First-principles data

rhombohedral BiFeO$_{3}$, at 10 GPa | DFT (PBE) | volume 11.7 Å³/atom; vs experimental value: BiFeO3 (R3c) at ambient pressure: volume = 12.47 Å³/atom (295 K, diffraction)
alpha-CuInSe$_{2}$ | WC | volume 24.8 Å³/atom; vs experimental value: volume = 24.30 Å³/atom (293 K, diffraction)
monoclinic ordered In$_{0.4}$Ga$_{0.4}$Al$_{0.2}$As in No. 8, +1% uniaxial strain along [001] | MACE-MPA-0 (machine-learned potential) | volume 26.0 Å³/atom
filled skutterudite NaFe$_{4}$Sb$_{12}$, +4.5% biaxial strain in the (001) plane | DFT (PBE) | volume 24.6 Å³/atom